Simulation summary

Compound  Space group  System  Method  Remark  Result  observed
Zn3Al2O6  R3m  neutral zinc vacancy (site 1 of 3), 44-atom supercell  r2SCAN+rVV10  -  total magnetic moment per cell 1.964 μ_B; largest atomic spin magnetic moment 0.482 μ_B  -
Ca3GaN  Pm-3m  P substituting for N, 1 in 7  PBEsol  doubtful: the average over energy may be far from the value at the Fermi level itself, and can even change the other way  density of states within about 0.4 eV of the Fermi energy 0.705 states/eV per atom  -
SrCuP  P-6m2  neutral phosphorus vacancy, 24-atom supercell  r²SCAN  -  density of states within about 0.4 eV of the Fermi energy 0.312 states/eV per atom  -
In4SnSe8  R3m  iodine on the selenium site (next to 3 In), 1 of 16 replaced  r²SCAN  -  a-axis length 8.058 Å; c-axis length 19.44 Å; avg. dopant–NN distance (3 neighbors) 3.045 Å; relative change in mean atomic volume 2.221 %  -
M'-ytterbium orthotantalate  -  (010) slab, 16.0 Å slab  OFR2  doubtful: it includes the strain energy of another functional's geometry  surface energy per unit area 0.85 J/m2  -
CaC2-type barium dioxide  -  -  SevenNet-l3i5+D3(BJ) (machine-learned potential)  -  atomic volume 16.9 A^3/atom  volume = 16.33 Å³/atom (diffraction)
LiFeCl4  I-4  -  HSE03  -  net spin moment 0.83 Bohr magnetons per atom  -
RhPd4Ni4  I4/mmm  (110) slab, 22.4 Å slab  PBEsol  -  net spin moment 0.61 Bohr magnetons per atom  -